InBiO₄ in P2/c, monoclinic was studied in r²SCAN, where its atomic volume equals 13.1 Å³ per atom.

Mg₃Zn₃S₂Se₄ in Cm, monoclinic was studied in vdW-DF2, where its calculated band gap equals 1.50 eV.

In₂Ga₃NAs₄ in R3m, rhombohedral (under biaxial strain of +2% in the (0001) plane) was studied in PET-OMat-S (machine-learned potential), where its atomic volume equals 24.0 Å³ per atom.

B₄NAs₂Sb in I-42m, tetragonal (at p = 0.5 GPa) was studied in TASK, where its calculated band gap equals 1.72 eV.

V₅Ni in P2/m, monoclinic was studied in r²SCAN, where its DOS within ~0.2 eV of E_F equals 1.185 states/eV per atom.

Within vdW-DF-C09, VPd₂Ag in P4/mmm, tetragonal is found to have a DOS within ~0.2 eV of E_F of 0.850 states/eV per atom and an avg. Fermi velocity v_F of 3.924 10⁵ m/s.

Within MACE-MPA-0 (machine-learned potential), Sr₂PbSnO₆ in P2₁/c, monoclinic (at p = 12 GPa) (remark: without LO-TO splitting) is found to have a top zone-centre optical mode of 722 cm-1.

ordered PbSe₀.₅Te₀.₅ in R-3m, rhombohedral (under biaxial strain of -3% in the (0001) plane) was studied in HSE06, where its calculated minimum vertical band gap equals 0.813 eV, its strain energy E_s equals 13.05 meV atom⁻¹ and its average in-plane stress (tensile positive) equals -2.244 GPa. Measurements on unstrained PbSe0.5Te0.5 (alloy, Fm-3m) find a band gap of 0.3 eV (300 K, optical gap).

tetragonal scheelite BiVO₄ (uniaxially strained by +1% along [001]) was studied in r²SCAN, where its mean transverse normal strain equals -0.289 %.

Within r²SCAN, Ti2VB2 in P4/mbm is found to have an electron-phonon resistivity at 300 K of 25.6 μΩ cm.

C₂H₃CuClN in P2₁/m, monoclinic was studied in rVV10, where its atomic volume equals 12.7 Å³ per atom.

InBN₂ in P-4m2, tetragonal (under biaxial strain of -0.75% in the (110) plane) was studied in r²SCAN+rVV10, where its atomic volume equals 9.9 Å³ per atom.